First-principles data

When Bi2Ta3Hf3 (10-14) (R32, no. 155) is calculated with r2SCAN meta-GGA, the specific surface energy is 1.4 J/m^2.
When Zr2CaSrN2S2F2 (Pmm2, no. 25) is calculated with r2SCAN meta-GGA, the V/N is 17 Å³/atom.
When Y2La3Si5 (C2/m, no. 12) is calculated with r2SCAN meta-GGA, the density ρ is 5.01 g/cc, the energy relative to competing phases is 8 meV/atom, the cohesive energy of the solid is 5.17 eV/atom and the DOS at EF is 0.56 per eV per atom.
We ran r2SCAN meta-GGA on TiYN (P-421m, no. 113) and found that its V/N is 16 Å³/atom.
We ran r2SCAN meta-GGA on Sr2IrO5 (P21/c) and found that its maximum atomic magnetic moment μ_max is 1.04 μ_B, its μ_0M_s is 0.00 T and its min(E_non-FM) − EFM is -32 meV per magnetic atom.
When TiGe (Pnma, no. 62) is calculated with r2SCAN meta-GGA, the shear modulus G is 78 GPa and the Young's modulus of elasticity is 198 GPa.
We ran HSE06 hybrid DFT on SrIrO4 (Pbcn) and found that its calculated lowest direct bandgap is 2.10 eV.
When PtNiDyO4 (P-1, no. 2) is calculated with r²SCAN+U, the formation enthalpy is -2.0 eV/atom.
We ran r2SCAN meta-GGA on zinc-blende LiI (F-43m) and found that its formation enthalpy is -1.4 eV/atom. When LiI (Fm-3m) is measured, the formation enthalpy is -270.41 kJ/mol (298.15 K).
When HgCdGeSiP4 (I-4) (light: lamp, lifetime: 1, gap: HSE06, bands: semilocal) is calculated with AMSET (on r²SCAN's bands), the electron mobility μn in the solar cell is 548.0 cm²/Vs and the hole mobility μp in the solar cell is 165.5 cm²/Vs.
We ran r2SCAN meta-GGA on ThCu2O4 (I41/a, no. 88) and found that its V/N is 12 Å³/atom.
When Fe4MgLuSi4 (P4/mmm, no. 123) is calculated with r2SCAN meta-GGA, the incompressibility is 124 GPa.
We ran r²SCAN+rVV10 on AlZn4AgCu2Ir2 (R-3m, no. 166) and found that its magnetic moment per atom is 0.0 μB per atom.
We ran r²SCAN+U on V8DyO12 (Imm2, no. 44) and found that its density ρ is 5.36 g/cc and its energy relative to competing phases is 34 meV/atom.
When SrN (C2/m, no. 12) is calculated with r2SCAN meta-GGA, the formation enthalpy is -0.7 eV/atom.
We ran r²SCAN+D4 on hexagonal Bi2Ge2Te5 (P-3m1, no. 164) and found that its formation enthalpy is -0.1 eV/atom. As measured, it has a formation enthalpy of -210 kJ/mol (powder, 298 K, EMF of concentration cells).
We ran DFT (PBEsol) on Fe3Mo4Ti (R-3m, no. 166) and found that its density ρ is 9.16 g/cc and its DOS at EF is 0.91 per eV per atom.
We ran r²SCAN+U on Sb2O5 (C2/c, no. 15) and found that its density ρ is 6.65 g/cc. In the lab, it shows a density of 6.7 g/cm³.
We ran r2SCAN meta-GGA on VNi2Ge (P63/mmc, no. 194) and found that its shear modulus G is 81 GPa and its Young's modulus of elasticity is 211 GPa.
We ran r2SCAN meta-GGA on Al3Mn2Th (P6/mmm, no. 191) and found that its formation enthalpy is -0.4 eV/atom.
When ZnMg3O4 (Pm-3m, no. 221) is calculated with r2SCAN meta-GGA, the incompressibility is 173 GPa.
When ScZn2Ge3 (P3m1) is calculated with r2SCAN meta-GGA, the formation enthalpy is -0.3 eV/atom.
When CuY3O5 (R-3, no. 148) is calculated with r2SCAN meta-GGA, the formation enthalpy is -3.2 eV/atom.
We ran r2SCAN meta-GGA on MgCaGe2O6 (110) (C2/c, no. 15) and found that its E_vac − E_VBM is 7.4 eV.